## FeCoPdNi (Pmmm, No. 47)
DFT-PBE results
net magnetic moment: 1.40 μB per atom
expt.: Fe0.25Co0.25Ni0.25Pd0.25 (alloy, Fm-3m): saturation moment per atom = 1.478 μB (magnetization isotherm at 50 K)

## ZrTi2N3 (Immm, No. 71), +0.5% equibiaxial strain in (010)
PET-OMat-S (machine-learned potential) results
energy relative to the unstrained cell: 0.834 meV/atom
mean in-plane stress, positive in tension: 2.460 GPa

## cubic perovskite barium zirconium oxide, uniaxial strain ε = -2% along [111]
MACE-MPA-0 (machine-learned potential) results
energy relative to the unstrained cell: 3.896 meV/atom
uniaxial stress, positive in tension: -4.071 GPa

## HfMo2N3 (P-6m2, No. 187)
DFT (LDA) results
density of states within about 0.4 eV of the Fermi level: 0.411 states/eV per atom

## ZrSi2O6 (C2/c, No. 15)
MACE-MPA-0 (machine-learned potential) results
volume: 13.3 Å³ per atom

## PbZn2PAs (P4mm, No. 99)
PET-OMAD-S (machine-learned potential) results
remark: without LO-TO splitting
highest zone-center phonon frequency: 227 cm⁻¹

## defect chalcopyrite CdAl2Te4 (I-4), -3% biaxial strain in the (001) plane
DFT (LDA) results
strain normal to the (001) plane: 3.197 %

## Ga4P3As (I-42m, No. 121)
DFT (LDA) results
transverse speed of sound in a polycrystal: 3.430 km/s
elastic Debye temperature: 415.1 K

## In2GaAlSb4 (Pm, No. 6)
DFT-PBEsol results
remark: doubtful
shear modulus (Hill average): 22.62 GPa
Young's modulus (Hill average): 58.34 GPa
Poisson's ratio (Hill average): 0.290
Vickers hardness (empirical estimate): 3.416 GPa
longitudinal speed of sound in a polycrystal: 3.785 km/s
transverse speed of sound in a polycrystal: 2.060 km/s

## CaPbAl4S8 (P422, No. 89)
DFT-PBE results
density: 3.151 g/cm³
mean distance to the nearest neighbour: 2.388 Å
lattice constant a: 7.363 Å
lattice constant c: 5.946 Å
mean distance from the S site to its 2 nearest neighbours: 2.276 Å

## SnGe (Fm-3m, No. 225)
r2SCAN+rVV10 results
remark: without LO-TO splitting
highest zone-center phonon frequency: 135 cm⁻¹

## ZnSn3O4 (P4mm, No. 99)
DFT (LDA) results
calculated smallest direct gap: 1.571 eV